rVV10 gives a film with its surfaces parallel to the (110) planes of Co2Pd intermetallic (roughly 7 Å in thickness, a {100} face of the cubic parent, outermost palladium substituted with iridium) a density of states within about 0.2 eV of the Fermi level of 1.275 states/eV per atom, a spin polarisation near the Fermi level of -54.62 % and a largest spin moment on one atom of 1.815 μB.
PBE predicts that the (110) surface of tetragonal Ru2Co3Si5 (ruthenium cobalt silicide) (P4/mmm, no. 123) (8.1 Å slab) (remark: doubtful: it includes the strain energy of another functional's geometry) has a surface energy of 1.12 J/m2.
r²SCAN predicts that a neutral H vacancy in LiBaH3 (Pm-3m) (40-atom cell, from the pure elements) (remark: doubtful: it includes the strain energy of another functional's geometry) has a formation energy of 1.37 eV.
Experimentally, Co2B (I4/mcm) has an ordered moment of 0.81 μB (single crystal, for Co, magnetometry). revPBE predicts that tetragonal dicobalt boride (Co2B) (I4/mcm, no. 140) has a density of states within about 0.2 eV of the Fermi level of 0.999 states/eV per atom, a spin polarisation near the Fermi level of -49.23 % and a largest spin moment on one atom of 1.098 μB.
PBEsol predicts that the (010) surface of monoclinic AlInPAs (Pm, no. 6) (18.4 Å slab) has an electron affinity of 4.31 eV.
PBEsol gives a neutral vacant In site in CuPt-ordered In0.5Ga0.5As (28 atoms/cell) (remark: doubtful) a net spin moment of the cell of 0.172 μB and a largest spin moment on one atom of 0.030 μB.
r²SCAN gives the (11-20) surface of rhombohedral lithium gallium disulfide (LiGaS2) (R3m, no. 160) (9.0 Å slab) an ionization potential of 6.23 eV.
In experiments on bulk PbF2 (Fm-3m), the band gap is 5.84 eV (298 K, reflectance). HSE06@PBE predicts that the (010) surface of α-PbF2 (Pnma) (3.9 Å film) has a computed band gap of 5.98 eV.
Experiment gives ZnTe (F-43m) a band gap of 2.26 eV (bulk). HSE06@PBE predicts that cubic zinc telluride has a computed widest gap near the Fermi level of 2.164 eV and a computed gap between filled and empty levels of 2.164 eV.
PBE predicts that the (010) surface of SnSiO4 (Cmmm) (13.0 Å film) has a mean distance to the nearest neighbour of 1.864 Å, a distance between the film's outermost nuclei of 12.23 Å and a shortest distance between two atoms of 1.758 Å.
PBEsol gives the (100) surface of WMo (Cmmm) (4.7 Å film) a surface energy of 4.14 J/m2.
PET-OMat-S (machine-learned potential) gives the (110) surface of cubic RuCoNiAl intermetallic (F-43m, no. 216) (4.1 Å slab) a surface energy of 1.97 J/m2.
PBEsol predicts that monoclinic Sc3AlGa2N6 (scandium aluminum gallium nitride) (C2/m, no. 12) has a density of 5.186 g/cm³, a mean distance to the nearest neighbour of 2.113 Å, a lattice constant a of 9.803 Å, a lattice constant b of 4.328 Å, a lattice constant c of 6.165 Å and a β of the conventional cell of 109.4 °.
PBE predicts that the (11-20) surface of rhombohedral Au2In3Sn intermetallic (R3m, no. 160) (7.0 Å slab) has a surface energy of 0.58 J/m2.
LDA gives the (11-20) surface of trigonal ScYAlN3 (scandium yttrium aluminum nitride) (P3m1, no. 156) (4.7 Å slab) a mean distance to the nearest neighbour of 2.037 Å, a distance between the film's outermost nuclei of 3.431 Å and a shortest distance between two atoms of 1.848 Å.
PBE predicts that orthorhombic RuRh3 intermetallic (Imm2, no. 44) has a volume of 14.0 Å³/atom.